First-principles data

rVV10 predicts that LaHBrI (P6_3mc) has a formation enthalpy of -1.71 eV/atom.
r2SCAN meta-GGA gives Zr2Ge (I4/mcm) an electron MFP at 300 K of 8.974 nm.
GGA-PBEsol predicts that epsilon-Cu3Sn (Pmmn) (-3.6% biaxial strain in the (010) plane) has a volume of 13.5 Å3/atom. As measured, unstrained Cu3Sn (Pmmn) has a volume of 14.05 Å³/atom (diffraction).
SG4 predicts that AlP (P4_2/mnm) ((100) plane strained biaxially by -1.5%) has a calculated band-gap energy of 1.66 eV. Measurements on unstrained AlP (cubic, F-43m) find a band gap of 2.42 eV.
GGA-PBEsol gives In6PAs5 (C222) (remark: without LO-TO splitting) an ω_max(Γ) of 301 cm^-1.
r2SCAN meta-GGA predicts that ZrSiC2 (P3m1) (at 7.5 GPa) (remark: doubtful: two programs disagree under PBEsol) has a c-axis κ_lat at 300 K of 26.76 W/m·K.
r2SCAN+rVV10 predicts that MoTaS3Te (P3m1) ((0001) plane strained biaxially by +1%) (remark: doubtful: a missing or small moment may come from starting with too little spin, or none) has a magnetic moment per atom of 0.00 Bohr magnetons per atom.
r2SCAN meta-GGA gives SbRh3 (Pm-3m) (ε_biax = +2.4% in the (001) plane, all other strains zero) a density of states N(E) averaged over approximately E_F ± 0.2 eV of 0.496 states/eV per atom, a ⟨v_F⟩ of 3.539 10⁵ m/s, an E_strain of 25.71 meV/atom and a direction-averaged in-plane stress σ_ip (positive for tension) of 10.62 GPa.
r2SCAN meta-GGA predicts that ZnSrC2O6 (R-3) ((10-10) plane strained biaxially by +1.5%) has a calculated minimum direct band gap of 5.387 eV.
HSE06 hybrid DFT gives Al2ZnO4 spinel (Fd-3m) a calculated band-gap energy of 5.98 eV.
AM05 predicts that Al4GaN5 (Imm2) (remark: doubtful) has a hole conductivity effective mass (directional harmonic mean) of 0.903 mₑ.
r2SCAN meta-GGA gives SnHf2 (I4/mmm) a mass per unit volume of 12.15 g/cm³, an average nearest-neighbor distance of 3.039 Å, a cell length a of 3.663 Å, a lattice constant c of 9.688 Å and an average distance from the Hf site to its 14 nearest neighbors of 3.254 Å.